DFT results

Formula, Symmetry, Method, Compression modulus [GPa], observed
La7C36O6, No. 162, r2SCAN+rVV10, 135, -
Ni2Sn5, No. 129, r²SCAN, 83, -
Hf7B10N2, No. 164, r²SCAN, 261, -
Lu3HfV4O12, No. 11, r2SCAN+U, 197, -
TlAgZn2Se4, No. 121, r²SCAN, 55, -
AcInTe, No. 129, GGA-PBEsol, 47, -
Ta4AsS, No. 99, r²SCAN, 115, -
AgHgCd2InTeS4, P1, r2SCAN+rVV10, 56, -
ZnF2, No. 62, r²SCAN, 36, ZnF2 (P42/mnm): bulk modulus 105 GPa
YAgTe2, No. 156, r2SCAN+rVV10, 49, -
HoIrSi, No. 62, r²SCAN, 159, -
zircon-type HoVO4, -, r2SCAN+rVV10, 153, "bulk modulus 143 GPa (powder, high-pressure X-ray diffraction in argon)"